{"formula": "NiTa2Cl12", "sg": "P-1", "xc": "rVV10", "remark": "doubtful", "effective mass of electrons [m₀]": 4.23}
{"formula": "Ba2TiSnO6", "sg": "P4/mmm, #123", "case": "in the Ba2ZrSnO6 lattice", "xc": "DFT-PBEsol", "computed band gap [eV]": 1.33}
{"formula": "ordered Hf0.25Zr0.75S0.25Te1.75", "sg": "P3m1, #156", "case": "under 4.5 GPa", "xc": "rev-vdW-DF2", "D(E) averaged from about 0.4 eV below to about 0.4 eV above EF [states/eV per atom]": 0.358}
{"formula": "naquite (FeSi)", "case": "under 12 GPa", "xc": "PBE0", "computed band gap [eV]": 1.94, "experiment": "FeSi (ε, B20, P213) at ambient pressure: band gap = 0.06 eV"}
{"formula": "K2LiCrH6", "sg": "P-3m1, #164", "xc": "WC", "formation energy from the elements [eV/atom]": -0.22}
{"formula": "Ga5Te6", "sg": "C2/m, #12", "xc": "HSE12s", "computed band gap [eV]": 0.00}
{"formula": "Ni12AlSi3", "sg": "P4/mmm, #123", "case": "under uniaxial strain of +1.5% in the [001] direction", "xc": "DFT-HSE06", "computed band gap [eV]": 0.00}
{"formula": "Ag2Sb2MnSe6", "sg": "C2/m", "case": "on the lattice of Ag2Sb2MnS6", "xc": "DFT (LDA)", "computed band gap [eV]": 0.00}
{"formula": "CrCl3", "sg": "Pm-3m, #221", "xc": "BEEF-vdW", "remark": "not the ground state", "D(E) averaged from about 0.2 eV below to about 0.2 eV above EF [states/eV per atom]": 1.202, "⟨vF⟩ [10⁵ m/s]": 1.263, "spin polarization P close to the Fermi level [%]": 83.53, "maximum local spin moment [μ_B]": 2.881, "experiment": "CrCl3 (vacancy-ordered CdCl2 type): ordered moment = 3 μB (for Cr)"}
{"formula": "4H-Ge", "sg": "P6_3/mmc, #194", "case": "under uniaxial strain of +2% in the [0001] direction", "xc": "DFT-r2SCAN", "a-axis length [Å]": 3.994, "unit cell dimension c [Å]": 13.41, "mass per unit volume [g/cm³]": 5.208, "mean nearest-neighbor separation [Å]": 2.460, "shortest center-to-vertex distance in the Ge coordination polyhedron [Å]": 2.460, "longest Ge–neighbour distance in the first coordination sphere [Å]": 2.507, "experiment": "unstrained Ge (4-layer polytype, P63/mmc): a = 3.99, c = 13.107 Å (powder X-ray diffraction refinement); unstrained Ge (diamond cubic, Fd-3m): density = 5.36 g/cm³"}
{"formula": "Ta2PdS6", "sg": "C2/m", "case": "+2% biaxial strain in the (100) plane", "xc": "HSEsol", "computed band gap [eV]": 0.42, "experiment": "Ta2PdS6 (C2/m): band gap = 0.82 eV (nanostructure, 3 layers)"}
{"formula": "Ir3Te2", "sg": "R32, #155", "case": "in the Pt3Te2 lattice", "xc": "SCAN", "D(E) averaged from about 0.2 eV below to about 0.2 eV above EF [states/eV per atom]": 0.664}
{"formula": "Zr2TaGe6", "sg": "C222, #21", "xc": "DFT-r2SCAN", "mass per unit volume [g/cm³]": 8.514, "mean nearest-neighbor separation [Å]": 2.715, "a-axis length [Å]": 5.068, "length of lattice vector b [Å]": 8.836, "unit cell dimension c [Å]": 6.961, "average of the 10 shortest interatomic distances from the Zr site [Å]": 2.870}
{"formula": "C18H16O4S2", "sg": "P2_1/c, #14", "case": "under 4 GPa", "xc": "HSE06+D3", "volume [Å3/atom]": 8.4, "experiment": "C18H16O4S2 (P21/c) at ambient pressure: volume = 10.39 Å³/atom (293 K, diffraction)"}
{"formula": "high-pressure orthorhombic FeP4", "xc": "r²SCAN+rVV10", "remark": "doubtful", "directional harmonic mean hole mass ⟨1/mh*⟩⁻¹ [m₀]": 0.865}
{"formula": "rhombohedral Sb2Te3", "case": "[1-100], [0001] shear strain component = +1.12%", "xc": "r²SCAN+rVV10", "computed band gap [eV]": 0.23, "experiment": "unstrained Sb2Te3 (tetradymite, R-3m): band gap = 0.3 eV (298 K)"}